DFT results

## C40 CrSi2 in P6222, at 15 GPa
HSE06 results
theoretical minimum vertical band gap: 1.544 eV
expt.: CrSi2 (P6222) at ambient pressure: smallest direct gap = 0.67 eV (optical absorption)

## Sn2Ge2STe3 in Pm
r²SCAN+rVV10 results
ρ<sub>calc</sub>: 5.771 g/cm3
mean NN distance: 2.728 Å
cell length a: 4.721 Å
unit cell dimension b: 4.142 Å
length of lattice vector c: 11.74 Å
conventional unit cell angle β: 91.11 °

## MgZn3S3Te in P3m1, on the lattice of CdZn3S3Te
GW (G₀W₀@HSE06) results
theoretical minimum vertical band gap: 1.634 eV

## AlB<sub>7</sub>N<sub>8</sub> in P3m1, (0001) biaxial strain, ε = +0.5%
r2SCAN results
remark: without LO-TO splitting
highest optical phonon frequency at Γ: 1276 cm-1

## TaTi<sub>2</sub> in Cmcm
r2SCAN results
atomic volume: 17.6 Å³ per atom

## Al<sub>2</sub>CS in I-42d
PET-OMat-S (machine-learned potential) results
second-order elastic constant C<sub>44</sub>: 95.70 GPa
ν<sub>VRH</sub>: 0.246
polycrystalline P-wave velocity: 8.768 km s⁻¹
polycrystalline transverse sound velocity: 5.089 km s⁻¹
θ<sub>D</sub> from the mean sound velocity: 674.6 K

## ordered In<sub>0.4</sub>Ga<sub>0.6</sub>Sb in I-4m2
r2SCAN results
ρ<sub>calc</sub>: 5.554 g/cm3
mean NN distance: 2.705 Å
cell length a: 4.454 Å
length of lattice vector c: 31.57 Å
⟨d⟩ from the Sb site to its 4 NNs: 2.731 Å

## Ca<sub>4</sub>NAsTe in Cmcm
SOGGA11 results
direction-averaged hole mass m<sub>h</sub> (harmonic mean): 0.329 m_0

## MoLaN<sub>3</sub> in Pmc2<sub>1</sub>
r2SCAN results
theoretical bandgap: 0.97 eV

## Mg<sub>3</sub>RbCs<sub>2</sub>H<sub>9</sub> in R-3m, uniaxial strain ∥ [11-20]: -3%
LC-ωPBE results
theoretical bandgap: 8.98 eV

## VLaNaO<sub>4</sub> in P4/nmm, -2.25% axial strain along [001] at fixed cross-section
PBEsol results
remark: not the ground state
magnetic moment: 0.07 μ_B/atom

## GaNaO<sub>2</sub> in R-3m, (0001) biaxial strain, ε = +2%
PET-OMat-S (machine-learned potential) results
atomic volume: 11.1 Å³ per atom
expt.: unstrained GaNaO2 (Pna21): volume = 13.12 Å³/atom (diffraction)

## Hg<sub>2</sub>Te<sub>2</sub>Se<sub>3</sub>S in Cm, +1.5% equibiaxial strain in (001), other strain components zero
r²SCAN+D3(BJ) results
lowest zone-centre optic mode frequency (negative when imaginary): -59.45 cm-1

## Sb<sub>2</sub>S<sub>2</sub>Se in R-3m
LDA results
remark: doubtful: it relaxed to a cell whose proportions differ from the given one's by over 8%; without LO-TO splitting
highest optical phonon frequency at Γ: 279 cm-1

## NiRhSi<sub>4</sub> in R-3m
PET-OMAD-S (machine-learned potential) results
bulk modulus B: 158 GPa

## Au<sub>2</sub>LiSbS<sub>4</sub> in I-4, at the lattice parameters of LiAg<sub>2</sub>SbS<sub>4</sub>
PBEsol results
lowest zone-centre optic mode frequency (negative when imaginary): -32.02 cm-1

## Ga<sub>3</sub>Ag<sub>2</sub>Ba in P6/mmm
r²SCAN+D3(BJ)-ATM results
remark: doubtful
D(E) averaged from about 0.2 eV below to about 0.2 eV above E<sub>F</sub>: 0.379 states/eV per atom

## ZnAg<sub>2</sub>SiS<sub>2</sub>TeSe in Cm
r2SCAN results
average electron effective mass: 0.16 m_0

## Au<sub>2</sub>HPS<sub>4</sub> in P1
r2SCAN results
static relative permittivity: 5.5

## FeNb<sub>3</sub>Ti<sub>2</sub> in R-3m
PET-OMat-S (machine-learned potential) results
second-order elastic constant C<sub>44</sub>: 67.77 GPa
frequency of the highest optical mode at Γ in the computed cell: 343.2 cm-1
ν<sub>VRH</sub>: 0.332
polycrystalline P-wave velocity: 5.873 km s⁻¹
polycrystalline transverse sound velocity: 2.944 km s⁻¹
θ<sub>D</sub> from the mean sound velocity: 380.3 K

## Al<sub>2</sub>PtRh in Pmmm
HSE06 results
remark: without LO-TO splitting
highest optical phonon frequency at Γ: 399 cm-1

## AlGa<sub>4</sub>P<sub>4</sub>As in I-4m2
PBEsol results
direction-averaged hole mass m<sub>h</sub> (harmonic mean): 0.222 m_0
Hill shear modulus: 49.36 GPa
Young's modulus (Voigt–Reuss–Hill average): 123.4 GPa
second-order elastic constant C<sub>11</sub>: 157.2 GPa
second-order elastic constant C<sub>12</sub>: 30.19 GPa

## NiNbTi in Ima2
r2SCAN results
D(E) averaged from about 0.2 eV below to about 0.2 eV above E<sub>F</sub>: 1.023 states/eV per atom
intraband plasma frequency ω<sub>p</sub> (isotropic average): 3.171 eV
product of resistivity and electron mean free path, averaged over directions: 12.51 10⁻¹⁶ Ω m²

## Cd<sub>2</sub>ZnC<sub>3</sub>N<sub>6</sub> in C2/m, (010) biaxial strain, ε = +1%
r2SCAN results
maximum first-shell bond length around cadmium: 2.392 Å
ε<sub>zz</sub> (z normal to the (010) plane): -1.022 %

## LaLi<sub>2</sub>AgP<sub>2</sub> in P-3m1, uniaxial strain ∥ [0001]: +3%
r2SCAN results
theoretical minimum vertical band gap: 0.727 eV

## ordered Zn<sub>0.5</sub>Hg<sub>0.5</sub>Te in P3m1
WC results
remark: doubtful: the gap is so narrow that the bands may be crossed or inverted
theoretical minimum vertical band gap: 0.104 eV

## SrMgPO4F in C2/c, on the lattice of CaMgPO4F
r2SCAN results
static relative permittivity: 9.3

## Al<sub>2</sub>GaIn<sub>3</sub>As<sub>6</sub> in Pmm2
evGW@r²SCAN results
theoretical minimum vertical band gap: 1.281 eV

## Na<sub>2</sub>SCl<sub>4</sub>IBr in I4
SOGGA results
remark: doubtful: it includes the strain energy of another functional's geometry
formation energy from the elements: -0.86 eV per atom

## Nb<sub>2</sub>TiC<sub>2</sub> in R-3m
r2SCAN results
ρ × λ parallel to the c axis: 24.90 10⁻¹⁶ Ω m²

## Ta<sub>2</sub>Sr<sub>2</sub>O<sub>7</sub> in Cmcm, external pressure of 15 GPa
RS-DDH results
theoretical minimum vertical band gap: 4.878 eV
expt.: Ta2Sr2O7 (Cmcm) at ambient pressure: band gap = 4.5 eV

## ordered Si<sub>0.5</sub>Ge<sub>0.1</sub>Sn<sub>0.4</sub> in R3m, external pressure of 2 GPa
MACE-MPA-0 (machine-learned potential) results
remark: without LO-TO splitting
highest optical phonon frequency at Γ: 420 cm-1